* Pb4SnSeTe4 (space group Imm2), +2.4% uniaxial strain along [001]: GFN1-xTB (tight binding) energy relative to the unstrained cell 2.752 meV/atom, uniaxial stress, positive in tension 1.319 GPa
* NbC (space group P-6m2): PET-OMat-S (machine-learned potential) (remark: without LO-TO splitting) highest zone-center phonon 448 cm-1 [experiment: NbC (Fm-3m): zone-centre TO phonon = 17 THz (zone-centre optical mode, TO and LO not distinguished)]
* wurtzite-derived Zn3WN4: DFT (PBE) calculated band gap 2.61 eV [experiment: band gap = 4.0 eV (powder, diffuse reflectance)]
* Fe2Co2Pd (space group R3m): MACE-MPA-0 (machine-learned potential) (remark: without LO-TO splitting) highest zone-center phonon 229 cm-1
* zinc-blende GaSb (space group F-43m): DFT (PBE) volume 29.9 Å³/atom
* InAlNSb (space group P3m1): DFT (PBEsol) density of states within about 0.2 eV of the Fermi level 0.225 states/eV per atom
* AlGaP2 (space group P3m1): RPBE lowest optical phonon at the zone centre (negative if imaginary) 93.60 cm⁻¹, mean electronic relative permittivity 9.123, long-wavelength refractive index (mean over directions) 3.020
* TaMoIrCo5 (space group Amm2): DFT (PBE) calculated band gap 0.00 eV
* LaBiS3 (space group P3m1): PET-OMat-S (machine-learned potential) volume 26.5 Å³/atom
* Zn4P3 (space group R-3m): rev-vdW-DF2 density of states within about 0.2 eV of the Fermi level 0.480 states/eV per atom
* Zr4S2Se3Te3 (space group P3m1): PBE+D3(BJ) volume 25.3 Å³/atom
* Sr2LaNbO6 (space group P4/mmm): DFT-LDA density of states within about 0.2 eV of the Fermi level 0.187 states/eV per atom
* Mg2SSe (space group P3m1): DFT (PBEsol) static dielectric constant 7.1
* Cs4PCl (space group P-6m2): DFT (PBEsol) formation energy -0.75 eV/atom
* AuCrS2 (space group P-3m1), in the AuCrSe2 lattice: RPBE density of states within about 0.2 eV of the Fermi level 0.209 states/eV per atom, mean Fermi velocity 3.124 10⁵ m/s, spin polarisation near the Fermi level 50.58 %, largest spin moment on one atom 3.043 μB
* Bi2RuVO6 (space group P4/mmm), at 12 GPa: r2SCAN meta-GGA (remark: doubtful) calculated band gap 0.00 eV
* NaLaZr2O6 (space group P4/mmm): r2SCAN0 calculated band gap 5.84 eV
* RhNiAl2 (space group P4/mmm): DFT (PBE) bulk modulus 176 GPa
* cubic perovskite BaNbO3 (space group Pm-3m), [110]–[001] shear strain: +3%: DFT (PBEsol) density of states within about 0.2 eV of the Fermi level 0.246 states/eV per atom, energy relative to the unstrained cell 3.033 meV/atom, shear stress 2.423 GPa
* SnSi5 (space group I-4m2): PET-OMat-S (machine-learned potential) formation energy 0.10 eV/atom
* SnGe3 (space group P63mc): revPBE (remark: doubtful: it includes the strain energy of another functional's geometry) formation energy 0.08 eV/atom
* Ba2HfZrO6 (space group P4/mmm), -0.8% isotropic strain within the (110) plane: DFT (PBEsol) lowest optical phonon at the zone centre (negative if imaginary) 78.61 cm⁻¹, mean electronic relative permittivity 4.831, long-wavelength refractive index (mean over directions) 2.198
* wurtzite InN (space group P63mc), at 3 GPa: PET-MAD-S 1.6 (machine-learned potential) volume 15.2 Å³/atom [experiment: InN (P63mc) at ambient pressure: volume = 15.39 Å³/atom (diffraction)]
* SbI3Cl8 (space group P-1), uniaxial [100] strain of +0.5%: optB88-vdW (remark: doubtful) hole mass (harmonic mean over directions) 3.097 m_e
* Mo (space group Im-3m): DFT (PBE) density of states within about 0.2 eV of the Fermi level 0.630 states/eV per atom, mean Fermi velocity 7.746 10⁵ m/s, shear modulus (Hill average) 117.3 GPa, Young's modulus (Hill average) 305.9 GPa, elastic constant C11 460.1 GPa, elastic constant C12 160.7 GPa [experiment: shear modulus = 120 GPa (polycrystal, arc-cast), Young's modulus = 324 GPa (wire), C11 = 441 GPa (bcc, single crystal, 300 K, adiabatic), C12 = 176 GPa (bcc, single crystal, 298 K)]
* LiZn (space group P4_2/mmc): MACE-MPA-0 (machine-learned potential) volume 14.7 Å³/atom [experiment: LiZn (Fd-3m): volume = 15.14 Å³/atom (diffraction)]
* Zn2WGeO6 (space group R3): DFT (PBEsol) volume 11.9 Å³/atom
* HfSnGe2O8 (space group Cm): MACE-MPA-0 (machine-learned potential) volume 12.5 Å³/atom
* Li8SiGeO8 (space group Amm2), -0.5% uniaxial strain along [010]: rigid-ion Morse (force field) volume 9.5 Å³/atom
* Fe2OS (space group R3m): DFT (PBE) formation energy -0.47 eV/atom
* InAlO3 (space group R3c), -1% biaxial strain in the (0001) plane: HSE06@PBE calculated smallest direct gap 3.901 eV
* ScBN2 (space group P3m1), in the AlBN2 lattice: GW (G0W0@PBE) calculated band gap 2.47 eV